Computed values

| Compound | Space group | Case | experimental value | Method | Result |
|---|---|---|---|---|---|
| Zr3ScCd4 | I4mm | - | - | HISS+SOC | electronic DOS in a window of about ±0.2 eV centered on the Fermi energy 0.309 states/eV per atom |
| orthorhombic VIr | - | +1.2% uniaxial deformation along [010] | unstrained VIr (Cmmm): volume = 13.67 Å³/atom (diffraction) | DFT-r2SCAN | volume 14 A^3/atom |